Simulation summary

SevenNet-0 (machine-learned potential) run on tetragonal Ag3CuNi2Sn2 (P-4m2) finished: lowest optical-branch frequency at the BZ center (negative for an imaginary mode) = 49.35 1/cm
DFT-r2SCAN run on Ti2CrPt (Fm-3m) (remark: doubtful) finished: electronic DOS in a window of about ±0.2 eV centered on the Fermi energy = 0.227 states/eV per atom
DFT-PBE run on rhombohedral Hf2Zr3O10 (R-3m), ε_[0001] = -1%, uniaxial finished: harmonic average of the effective mass of holes over crystal directions = 0.718 m0, strain energy = 0.666 meV/atom, uniaxial stress (tension positive) = -1.802 GPa
DFT (LDA) run on cubic Al (aluminum) (Fm-3m) finished: V/N = 15.6 Å³ per atom [lab value: volume = 16.60 Å³/atom (diffraction)]
DFT-PBE run on trigonal CrNiSe2 (P-3m1) finished: V/N = 16.6 Å³ per atom
optB88-vdW run on orthorhombic HfTiO4 (hafnium titanate) (Pmmn), pressurized to 2 GPa finished: average electron effective mass = 0.95 m0
MACE-MPA-0 (machine-learned potential) run on rhombohedral PbAl2HfO6 (R32) (remark: without LO-TO splitting) finished: top zone-centre optical mode = 750 1/cm
DFT (LDA) run on monoclinic Al2B3N4P (Cm), pressurized to 1.5 GPa (remark: doubtful: the gap is so narrow that the bands may be crossed or inverted) finished: calculated minimum vertical band gap = 0.929 eV
SevenNet-l3i5+D3(BJ) (machine-learned potential) run on triclinic Al2TaNbN4O2 (P1), (001) biaxial strain, ε = -1% finished: strain energy = 1.345 meV/atom, direction-averaged in-plane stress σip (positive for tension) = -1.286 GPa
PBEsol0 run on In2Ge2O7 (Fd-3m), -1% biaxial strain in the (110) plane finished: calculated VBM–CBM gap = 3.83 eV [lab value: unstrained In2Ge2O7 (C2/m): band gap = 4.43 eV]
PET-OMat-S (machine-learned potential) run on monoclinic In4P2AsSb (C2) finished: V/N = 29.6 Å³ per atom
SevenNet-0 (machine-learned potential) run on trigonal HfSi3C4 (P3m1) finished: lowest optical-branch frequency at the BZ center (negative for an imaginary mode) = 77.56 1/cm